Crystal & Symmetry & System & Functional & Remark & Result & observed \\
\hline
GeC & P3m1 & - & DFT-PBEsol & without LO-TO splitting & top zone-centre optical mode 783 cm⁻¹ & - \\
β1-Cu3Al & Fm-3m & +1.5% biaxial strain in the (110) plane, other dimensions held & EAM (force field) & - & strain energy 6.939 meV atom⁻¹; average of the two in-plane principal stresses (tension taken as positive) 5.863 GPa & - \\
C$_{2}$Hf$_{2}$Mo$_{3}$Ti & P3m1 & - & PET-OMat-S (machine-learned potential) & - & average volume per atom 15.0 Å^3/atom & - \\
BiIn$_{5}$Se$_{9}$ & Cm & - & rev-vdW-DF2 & doubtful & hole effective mass m$_{h}$* harmonically averaged over directions 0.831 mₑ & - \\
Cr$_{5}$Mn & Cmmm & - & DFT-r2SCAN & doubtful & net magnetization 0.07 Bohr magnetons per atom & - \\
LaPb$_{2}$Pt$_{2}$ & P4/nmm & - & DFT-r2SCAN & - & volumetric mass density 12.73 g/cm³; mean nearest-neighbour (NN) spacing 2.851 Å; a 4.776 Å; c 10.79 Å; average distance from the Pb site to its first coordination shell 2.743 Å & - \\
C$_{10}$H$_{4}$F$_{2}$O$_{2}$Se & Pnma & - & HSE06+D3 & - & conduction-band effective mass 2.56 mₑ & - \\
RbKBi2P2O & I4mm & - & OFR2 & - & computed electronic band gap 0.00 eV & - \\
AgPAsN & C2 & C2 order with 36% unlike pairs & DFT-PBEsol & - & ΔH$_{f}$ 0.11 eV per atom & - \\
KLaSeTe & R3m & - & BLYP & - & bulk modulus 25 GPa & - \\
C7H7ClO4 & P-1 & at 0.5 GPa & r2SCAN+D3(BJ) & - & a 3.610 Å; unit-cell parameter b 8.051 Å; c 12.84 Å; volumetric mass density 1.732 g/cm³; mean nearest-neighbour (NN) spacing 1.147 Å; shortest center-to-vertex distance in the H coordination polyhedron 0.973 Å & C7H7ClO4 (P-1): a = 3.729, b = 8.243, c = 13.056 Å (single crystal, 120 K, single-crystal diffraction, on the paper's own axes) \\
As$_{2}$CsMg$_{3}$PZn & Pmm2 & under biaxial strain of -1% in the (010) plane & DFT-HSE06 & - & computed electronic band gap 1.65 eV & - \\
MnO$_{4}$Zr & P2$_{1}$/c & under 6 GPa & DFT-r2SCAN & - & a 5.442 Å; unit-cell parameter b 4.640 Å; c 5.439 Å; volumetric mass density 5.451 g/cm³; mean nearest-neighbour (NN) spacing 1.907 Å; shortest center-to-vertex distance in the O coordination polyhedron 1.850 Å & - \\
AgMgSe$_{4}$Zn$_{2}$ & P1 & - & DFT (LDA) & doubtful: it includes the strain energy of another functional's geometry & ΔH$_{f}$ -0.55 eV per atom & - \\
HgMn6S7 & I-4m2 & - & DFT-r2SCAN & - & ΔH$_{f}$ -0.93 eV per atom & - \\
FePt3Ni2 & P1 & P1 order & r2SCAN-L & - & net magnetization 0.93 Bohr magnetons per atom & - \\